Compound; Space group; Theory; Remark; Volume [A^3/atom]; experiment
FeB-type YNi; Pnma; BLYP; -; 21.0; volume = 20.34 Å³/atom (diffraction)
1T-PtS2; P-3m1; DFT-HSE06; it relaxed far from the starting structure; 22.9; volume = 18.26 Å³/atom (diffraction)
CsCl-type PdAl; -; DFT-r2SCAN; -; 14.2; -
scheelite-type LiGdF4; -; PBE+D3; -; 12.5; -
scheelite LiLuF4; -; DFT-PBE; -; 11.9; -
hexagonal InGaO3; P63/mmc; DFT-HSE06; -; 11.5; volume = 11.42 Å³/atom (diffraction)
Rh2S3; Pbcn; HSEsol; -; 15.1; volume = 15.54 Å³/atom (diffraction)
Ni2ZrSn; Fm-3m; r2SCAN+D4; -; 15.2; volume = 15.45 Å³/atom (diffraction)